CrRh6Ag in P4/mmm was studied in WC, where its density of states within about 0.2 eV of the Fermi energy equals 1.055 states/eV per atom, its spin polarization around the Fermi energy equals 12.55 % and its max. atomic spin moment ms equals 0.840 μ_B.
Within DFT (r2SCAN), BaIn4As2 in C2/m is found to have a density of states within about 0.2 eV of the Fermi energy of 0.379 states/eV per atom.
ScCrC2 in P4/nmm was studied in DFT (r2SCAN), where its density of states within about 0.2 eV of the Fermi energy equals 0.465 states/eV per atom, its Hill-averaged shear modulus GH equals 95.87 GPa, its VRH Young's modulus equals 249.3 GPa, its elastic stiffness constant C11 equals 303.8 GPa, its elastic stiffness constant C12 equals 210.3 GPa and its elastic stiffness constant C13 equals 90.03 GPa.
Mg3La3Pt2Pd in P-62m was studied in vdW-DF2, where its density of states within about 0.2 eV of the Fermi energy equals 0.747 states/eV per atom.
AuGeSb in F-43m was studied in DFT (r2SCAN), where its density of states within about 0.2 eV of the Fermi energy equals 0.251 states/eV per atom, its Fermi-surface average of vF equals 7.705 10⁵ m/s, its Hill-averaged shear modulus GH equals 16.37 GPa, its VRH Young's modulus equals 46.16 GPa, its elastic stiffness constant C11 equals 118.5 GPa and its elastic stiffness constant C12 equals 69.18 GPa.
Within hybrid DFT (HSE06), Heusler TiCo2Al in Fm-3m (+3% uniaxial strain along [001]) (remark: doubtful) is found to have a density of states within about 0.2 eV of the Fermi energy of 0.202 states/eV per atom, a spin polarization around the Fermi energy of 97.54 % and a max. atomic spin moment ms of 1.096 μ_B. In experiments on unstrained TiCo2Al (Fm-3m), the ordered moment is 0.35 μB (for Co).
Hf6CrSn2 in P-62m was studied in DFT (r2SCAN), where its density of states within about 0.2 eV of the Fermi energy equals 0.813 states/eV per atom.
ZrTi2Mo in P4/mmm was studied in SCAN, where its density of states within about 0.2 eV of the Fermi energy equals 1.528 states/eV per atom and its Fermi-surface average of vF equals 2.822 10⁵ m/s.